DFT results

Calculations on a Zr_{La} center in La2RuNi3 [R-3m] (1 in 8) with r²SCAN-L yield a density of states within about 0.4 eV of the Fermi level of 0.806 states/eV per atom.
With PBEsol, we obtain for Pd2ZnIn2 [P4/mbm] a density of states within about 0.2 eV of the Fermi level of 0.251 states/eV per atom.
Calculations on WFe2Ni [I-4m2] with optB86b-vdW (remark: doubtful: it includes the strain energy of another functional's geometry) yield a formation energy of 0.00 eV/atom.
Calculations on Y2Ni3InGe4 [P-4m2] with HSE12 yield a density of states within about 0.4 eV of the Fermi level of 0.267 states/eV per atom.
With PBEsol, we obtain for Nb substituting for Ti in TiCoAs [Pnma] (1 in 8) a lattice constant a of 6.158 Å, a lattice constant b of 3.666 Å, a lattice constant c of 6.983 Å, a mean distance from the doped site to its 11 nearest neighbours of 2.738 Å and a change in volume per atom of 0.559 %.
Calculations on CsAlTe2(100) [I4/mcm] (9.0 Å film) with MGGAC yield an electron affinity of 2.50 eV.
Calculations on SrRuTeO6 [P312] with r2SCAN yield a largest spin moment on one atom of 1.300 μB.
With r²SCAN+SOC, we obtain for Sb substituting for Te (site 1 of 4) in Zr2TaNbTe8 [P-3m1] (1 in 24) a density of states within about 0.4 eV of the Fermi level of 0.480 states/eV per atom.
With r2SCAN, we obtain for SrCuInSe3(010) [P21/m] (6.1 Å film) an ionization potential of 4.54 eV.
Calculations on CsCaInBr6 [P312] with mBEEF yield a calculated smallest direct gap of 3.554 eV.
With r2SCAN, we obtain for NbIr [Pnma] a volume of 16.2 Å³/atom. Experiment gives NbIr (P4/mmm) a volume of 15.68 Å³/atom (diffraction).
With PBEsol, we obtain for a Va_{Si}^× center (site 4 of 5) in Ge7Si5 [Pm] (24-atom cell, Ge-rich) a formation energy of 2.35 eV.
Calculations on Ag2CuAl [P4mm] with PET-MAD-S 1.6 (machine-learned potential) (remark: doubtful: it relaxed to a cell whose proportions differ from the given one's by over 8%) yield a volume of 15.1 Å³/atom.
Calculations on CaRhZn [Pnma] with PBEsol (remark: without LO-TO splitting) yield a highest zone-center phonon of 223 cm-1.
Calculations on CdMn2Br6 [P-31m] with LAK (remark: doubtful: it includes the strain energy of another functional's geometry) yield a formation energy of -1.39 eV/atom.
Calculations on Ir4Sb3AsS4 [R3] with rSCAN (remark: doubtful: it includes the strain energy of another functional's geometry) yield a formation energy of -0.60 eV/atom.
Calculations on a C_{i}^× center in Sc2NiIn [P4/mmm] (32-atom cell, from the pure elements) with PBEsol yield a formation energy of -0.77 eV.
With r2SCAN, we obtain for ordered K0.5Na0.5CuTe [P-3m1] a volume of 26.1 Å³/atom.
Calculations on Ni4CuSe8 [F-43m] with r²SCAN+rVV10 yield a density of states within about 0.4 eV of the Fermi level of 0.552 states/eV per atom.
Calculations on a C_{i}^× center in V4MoAl [P4/mmm] (24-atom cell, from the pure elements) with PET-OMat-S (machine-learned potential) yield a formation energy of 0.24 eV.
With PBEsol, we obtain for MnFe4Al3 [P4/mmm] a lattice constant a of 2.805 Å and a lattice constant c of 11.39 Å.
Calculations on Fe2Sb3(10-11) [R-3c] (10.4 Å film) with PBEsol yield a magnetic moment of 0.44 μB/atom.
Calculations on Ta2RuNiSn2 [I-42d] with HSE06 yield a calculated smallest direct gap of 0.982 eV.
Calculations on ordered Si0.5Sn0.5(001) [Pnnm] (10.6 Å film, hydrogen-capped) with mBEEF yield an ionization potential of 5.12 eV.